First-principles data

Sr$_{2}$MgGeTe (P6$_{3}$/mmc) was studied in HSE06, where its theoretical direct gap E$_{g}$^dir equals 1.30 eV and its theoretical fundamental gap including spin–orbit effects equals 0.73 eV.

Within vdW-DF-cx, Y$_{3}$O$_{3}$SeCl (R-3m) is found to have an atomic volume of 17.8 Å^3/atom.

Within r2SCAN, the (102) surface of Nb4CoGa (P4/mcc) (no spin) is found to have a specific surface energy of 2.56 J m⁻².

KLi$_{2}$TaSi$_{4}$O$_{12}$ (C2) was studied in r2SCAN, where its total magnetic moment per atom equals 0.00 Bohr magnetons per atom.

GeTa2O6 (Cc) was studied in G0W0 from r²SCAN (with r²SCAN's spin-orbit coupling added), where its theoretical minimum direct band gap (G0W0+SOC) equals 3.99 eV and its theoretical G₀W₀+SOC gap difference E$_{g}$(direct) − E$_{g}$(fundamental) equals 0.00 eV.

Within r2SCAN, W3MoC4 (P-6m2) is found to have a mass density of 13.88 g/cm³, an energy above the lowest-energy combination of other phases of 1 meV atom⁻¹, a cohesive energy per atom of 7.67 eV atom⁻¹ and a Fermi-level density of states of 0.16 per eV per atom.

Within r2SCAN, BeAl$_{2}$SnN$_{4}$ (Pmc2$_{1}$) is found to have a mass density of 4.61 g/cm³, an energy above the lowest-energy combination of other phases of 49 meV atom⁻¹ and a cohesive energy per atom of 5.20 eV atom⁻¹.

MoGa$_{3}$Al$_{12}$Sb$_{15}$P (R3m) was studied in r²SCAN+rVV10 (remark: the magnetic order is undecided), where its total magnetic moment per atom equals 0.09 Bohr magnetons per atom.

Cs$_{8}$Zr$_{4}$Ti$_{10}$TaSiAsO$_{35}$ (P1) was studied in r2SCAN, where its G equals 30 GPa and its Young's modulus E equals 75 GPa.

Within HSE06, LiMg$_{14}$InSeS$_{15}$ (P2/m) is found to have a mass density of 2.97 g/cm³.

MgBeC (P4/nmm) was studied in DD-r²SCANH, where its E$_{g}$^dir − E$_{g}$ (DD-r2SCANH) equals 0.38 eV.

Within r²SCAN+U+rVV10, Fe$_{2}$O(NO$_{3}$)$_{4}$ (C2/c) is found to have a mass density of 2.62 g/cm³ and an energy above the lowest-energy combination of other phases of 39 meV atom⁻¹.

Within r2SCAN, the (010) face of molybdenum diphosphide (MoP$_{2}$) (Cmc2$_{1}$) (slab: large) is found to have an E$_{ads}$(H) from r2SCAN of -0.12 eV, an E$_{ads}$(S) from r2SCAN of 0.06 eV and an E$_{ads}$(H) − E$_{ads}$(S) (r2SCAN) of -0.19 eV.

Within r²SCAN+rVV10, V$_{7}$Te$_{10}$ (C2/m) (remark: the magnetic order is undecided) is found to have a maximum atomic magnetic moment μ$_{max}$ of 2.29 μ_B, a volume magnetization μ$_{0M}$ of 0.42 T, an abs(P(E$_{F}$)) of 95 % and an energy change from FM to the most stable non-FM ordering of 1 meV per magnetic atom.

ScRhV$_{2}$O$_{8}$ (Pnnm) was studied in r²SCAN+U, where its theoretical direct gap E$_{g}$^dir equals 1.83 eV.

SrPdF$_{6}$ (R-3) was studied in r2SCAN, where its atomic volume equals 15.2 Å^3/atom.

Na$_{12}$(CN$_{2}$)$_{5}$ (C2/m) was studied in r²SCAN+rVV10, where its B$_{0}$ equals 35 GPa.

GdLu$_{7}$Mo$_{12}$O$_{48}$ (P1) was studied in r2SCAN, where its G equals 37 GPa and its Young's modulus E equals 98 GPa.

Within r²SCAN+rVV10, Rb4SrCl6 (R-3c) is found to have a ΔH$_{f}$ of -2.45 eV atom⁻¹.

Within r2SCAN, BaLuHO$_{2}$ (P1) is found to have a ΔH$_{f}$ of -2.68 eV atom⁻¹.

Within r2SCAN, ordered Ni$_{4}$Ga$_{0.5}$Al$_{0.5}$ (Amm2) is found to have an atomic volume of 10.9 Å^3/atom.

Within r2SCAN, RbTi$_{5}$O$_{8}$ (C2/m) is found to have a mass density of 4.53 g/cm³, an energy above the lowest-energy combination of other phases of 54 meV atom⁻¹ and a cohesive energy per atom of 6.34 eV atom⁻¹.

The (100) face of LiNi$_{5}$Sn$_{3}$ (Cmcm) (spin polarisation off) was studied in r2SCAN, where its specific surface energy equals 0.96 J m⁻².

Within r2SCAN, the (0001) face of CsLaAu$_{2}$Sb$_{2}$ (P6$_{3}$/mmc) is found to have a specific surface energy of 0.33 J m⁻².

The (01-11) face of Ni$_{2}$In$_{2}$Al (P-3m1) (spin polarisation off) was studied in PBEsol, where its specific surface energy equals 1.44 J m⁻².

Hf$_{4}$TaGe$_{3}$ (I4/mcm) was studied in PBEsol, where its total magnetic moment per atom equals 0.00 Bohr magnetons per atom.

iron diboride (FeB$_{2}$) (P6$_{3}$/mmc) was studied in r2SCAN, where its maximum atomic magnetic moment μ$_{max}$ equals 0.90 μ_B, its volume magnetization μ$_{0M}$ equals 0.00 T, its abs(P(E$_{F}$)) equals 0.00 % and its energy change from FM to the most stable non-FM ordering equals -24 meV per magnetic atom.

The (100) surface of CsCa3Ir (P21/c) was studied in r2SCAN, where its work function Φ equals 2.10 eV.

The (210) face of Cs$_{2}$Cd$_{6}$S$_{7}$ (P4$_{2}$nm) was studied in r²SCAN+rVV10, where its specific surface energy equals 0.52 J m⁻².

2H-copper aluminum oxide was studied in r²SCAN+U, where its atomic volume equals 9.9 Å^3/atom. In the lab, CuAlO2 (P63/mmc) shows a volume of 9.99 Å³/atom (diffraction).

The (11-20) face of ordered ZnSe$_{0.75}$S$_{0.25}$ (R3m) was studied in r2SCAN, where its specific surface energy equals 0.43 J m⁻².

The (110) face of SrY$_{2}$Al$_{2}$Ge$_{2}$Te$_{3}$ (Cm) was studied in r²SCAN+rVV10, where its specific surface energy equals 0.71 J m⁻².